Computed values

Calculations on the (010) surface of TiMo3N2 in Imm2 (8.4 Å film) with DFT (PBEsol) yield an E<sub>surf</sub> of 2.2 J/m^2.
Calculations on IrCoGeSi in No. 4 with DFT-LDA yield a calculated energy gap of 0.0 eV.
With DFT-LDA, we obtain for the (1 1 0) surface plane of chalcopyrite CuBS<sub>2</sub> (3.6 Å film) an E<sub>vac</sub> − E<sub>VBM</sub> of 6.0 eV.
With r2SCAN meta-GGA, we obtain for alpha-cristobalite SiO2 in P41212 an average volume per atom of 14 Å³ per atom. In the lab, SiO2 (P41212) shows a volume of 14.27 Å³/atom (diffraction).
Calculations on In<sub>3</sub>AlGa<sub>2</sub>N<sub>6</sub> in No. 8 with DFT (PBEsol) yield a theoretical density of 6.255 g/cc, a mean nearest-neighbour distance of 1.994 Å, a unit-cell edge length a of 12.31 Å, a unit-cell parameter b of 3.330 Å, a unit-cell edge length c of 7.982 Å and a β (conventional cell) of 105.1 degrees.
Calculations on a neutral Vac<sub>Ge</sub> center (site 1 of 4) in Ge<sub>2</sub>SiN<sub>4</sub> in No. 6 (42-atom cell, from the pure elements) with DFT-LDA (remark: doubtful: it includes the strain energy of another functional's geometry) yield an E<sub>f</sub> of 10.0 eV.
With revPBE, we obtain for the (11-20) surface plane of lead monosulfide in No. 186 (6.2 Å film) a CBM depth below vacuum of 3.5 eV. In experiments on PbS (Fm-3m), the electron affinity is 4.6 eV (300 K).
With DFT (PBEsol), we obtain for a neutral Ti vacancy (site 3 of 3) in HfTi5N6 in P2/m (24-atom cell) a density of states within about 0.4 eV of the Fermi energy of 0.352 states/eV per atom.
With DFT (PBE), we obtain for the (0001) surface plane of Pd<sub>3</sub>Zn in No. 194 (9.0 Å film) a WF of 4.9 eV.
With DFT-LDA, we obtain for a neutral Al<sub>P</sub> center (next to 1 Al and 3 Ga) in GaAlP<sub>2</sub> in No. 160 (28-atom cell) (remark: doubtful: the moment doesn't fit the electron count, so bands are partly filled on this k-mesh) a total magnetization of the cell of 1.058 μ_B and a largest local spin magnetic moment μ<sub>spin</sub> of 0.255 μ_B.
With r2SCAN meta-GGA, we obtain for a B<sub>C</sub> center (site 6 of 6) in MoSi<sub>5</sub>C<sub>6</sub> in No. 8 (1 in 18) a unit-cell edge length a of 10.46 Å, a unit-cell parameter b of 3.077 Å, a unit-cell edge length c of 8.973 Å, an average distance from the dopant site to its 4 nearest neighbors of 2.057 Å and a ΔV<sub>atom</sub>/V<sub>atom</sub> of 0.726 %.
With PET-OMAD-S (machine-learned potential), we obtain for a neutral Vac<sub>N</sub> center (site 1 of 2) in β-niobium subnitride (27-atom cell, Nb-rich) an E<sub>f</sub> of 0.4 eV.
Calculations on Si substituting for P in AlGaNP in R3m (1 in 7) with DFT (PBE) yield a calculated occupied-unoccupied gap of 0.000 eV.
With DFT (PBE), we obtain for a neutral Au<sub>Pd</sub> center in Cu3Au-type PdAu<sub>3</sub> (32-atom cell, Au-rich) an E<sub>f</sub> of -0.2 eV.
Calculations on the (0 0 1) surface plane of rock salt lead monoselenide (15.3 Å film) with DFT (PBE) yield a calculated energy gap of 0.6 eV. Measurements on bulk PbSe (Fm-3m) find a band gap of 0.27 eV (powder, diffuse reflectance).
With DFT-LDA, we obtain for the (1 0 0) surface plane of rutile germanium(IV) oxide in No. 136 (11.1 Å film) an E<sub>vac</sub> − E<sub>VBM</sub> of 8.7 eV.